Compound, Space group, System, measured, Method, Result
Nb5Se4, "I4/m, no. 87", -, -, r2SCAN+rVV10, crystallographic density D_x 7.69 g cm⁻³; signed distance to the hull of all other phases (positive above) 1 meV/atom; atomization energy per atom 5.78 eV per atom; N(E_F) 0.53 per eV per atom
tetragonal MoBaO4, -, -, -, r2SCAN, depth of the electron polaron state below the conduction band minimum 1.95 eV; electron self-trapping energy 0.88 eV; E_ST (electron localised on a metal or metalloid) 0.88 eV
SrGeSe2, "Pmc21, no. 26", -, -, HSE06, computed lowest direct bandgap 1.22 eV; computed band gap with SOC 1.10 eV
CdC2S2O6F6, R-3, -, -, HSE06+D3, computed lowest direct bandgap 7.58 eV; computed band gap with SOC 7.17 eV; crystallographic density D_x 2.80 g cm⁻³; signed distance to the hull of all other phases (positive above) 129 meV/atom
TlBiO3, R3c, -, -, r2SCAN, compression modulus 73 GPa
Al2ZnO4 spinel, -, -, "density = 4.6 g/cm³ (gahnite, single crystal)", r2SCAN, crystallographic density D_x 4.62 g cm⁻³; signed distance to the hull of all other phases (positive above) -66 meV/atom; atomization energy per atom 5.75 eV per atom
Sc2Sr2O5, "C2/m, no. 12", -, -, HSE06, computed energy band gap 4.94 eV
V4Ba3O13, "C2/c, no. 15", -, "static permittivity = 9.6 (polycrystal, microwave dielectric measurement)", r2SCAN, static dielectric constant 9.7
B1 BiY, -, -, "band gap = 0 eV (metallic, no gap)", HSE06 with spin-orbit coupling, computed energy band gap 0.00 eV
BeMgSe2 (102), "I-42d, no. 122", -, -, r2SCAN, ionization energy 6.33 eV
GaCo4Mn3, "R-3m, no. 166", -, -, r2SCAN, compression modulus 174 GPa
Ga5La3O12, "Ia-3d, no. 230", point defect Mn_Ga, -, "r2SCAN, against HSE06's band edges", defect donor level below the conduction band edge 2.07 eV; acceptor CTL w.r.t. VBM 3.40 eV; deepest defect level measured from the nearest band edge 2.07 eV
NbBO4, I41/amd, -, -, DD-r2SCANH with spin-orbit coupling, computed energy band gap 4.72 eV
Mo2N, I41/amd, (105) surface, Mo2N (phase not stated): work function = 5.33 eV, r2SCAN+rVV10, vacuum work function 3.94 eV
IrCaO3, "Pnma, no. 62", -, "IrCaO3 (Cmcm): volume = 11.34 Å³/atom (298 K, diffraction)", r2SCAN, volume per atom 11.4 Å^3/atom
CuAu-ordered Ga2AsP (112), -, -, -, r2SCAN, ionization energy 5.32 eV
chalcopyrite GaCuTe2 (110), "I-42d, no. 122", -, -, the study of adsorption in HSE06 (starting from r2SCAN+rVV10's structures), oxygen adsorption energy calculated with the HSE06 hybrid functional 1.68 eV; sulfur adsorption energy calculated with the HSE06 hybrid functional 0.40 eV; E_ads(O) − E_ads(S) (HSE06) 1.29 eV
GaSrLiN2, "C2/m, no. 12", -, -, "PBEsol ΔSCF, scaled to measurement", est. first 4f-to-5d transition energy of Ce(III) in absorption 2.50 eV
BaGaBi2, I4/mmm, (101) surface, -, r2SCAN+rVV10, specific surface energy 0.46 J m-2
Mo3Lu2O12, "Pbcn, no. 60", "point defect Va_Mo^{×}, Mo-rich", -, r2SCAN, ΔE_f 12.26 eV
Mo2BC, "Cmcm, no. 63", -, -, PBEsol, formation energy from the elements -0.34 eV per atom
RuNi2Ta (221), "P4/mmm, no. 123", -, -, r2SCAN, vacuum work function 4.61 eV
UPd2Si2, I4/mmm, (102) surface, -, r2SCAN, specific surface energy 1.52 J m-2
NaMg4As3O12 (102), "I-42d, no. 122", -, -, r2SCAN+rVV10, specific surface energy 1.49 J m-2